Within HSE06, a (11-20) slab of ordered Mg0.5Zn0.5O in P3m1, no. 156 (6.5 Å film) is found to have a CBM depth below vacuum of 3.06 eV.
Within RPBE, beta-Si3N4 in P63/m (remark: doubtful: it includes the strain energy of another functional's geometry) is found to have a formation energy per atom of -0.94 eV atom⁻¹. Experiment gives Si3N4 (P63/m) a formation enthalpy of -828 kJ/mol (powder, 298.15 K, fluorine combustion calorimetry).
A (11-20) slab of α-germanium telluride (4.2 Å film) was studied in revPBE+SOC, where its CBM depth below vacuum equals 3.88 eV. Experimentally, GeTe (R3m) has an electron affinity of 4.2 eV (2e+20 carriers per cm³, from Al-Al2O3-GeTe junction, tunnelling).
Within GFN1-xTB (tight binding), GeSi4C in Imm2, no. 44 is found to have an average DOS within approximately ±0.4 eV of the Fermi level of 0.100 states/eV per atom.
Within PBE, Ti substituting for Zr in ZrTe in P-6m2 (25% Ti) is found to have an average DOS within approximately ±0.4 eV of the Fermi level of 0.390 states/eV per atom.
Within PBEsol, a (110) slab of NiCu in P4/nmm, no. 129 (5.3 Å film) is found to have an average nearest-neighbor distance ⟨d_NN⟩ of 2.430 Å, an extent of the slab's atomic coordinates along the surface normal of 3.534 Å and a shortest nearest-neighbor distance of 2.386 Å.
A neutral Pt-on-Se antisite (site 2 of 2) in Pt4TeS3Se4 in P3 (36-atom cell, from the pure elements) was studied in PBEsol (remark: doubtful), where its formation energy E_f equals 1.00 eV.
Within r2SCAN+rVV10, Nb5SbO6 in I4/mmm is found to have an average volume per atom of 13.1 Å^3/atom.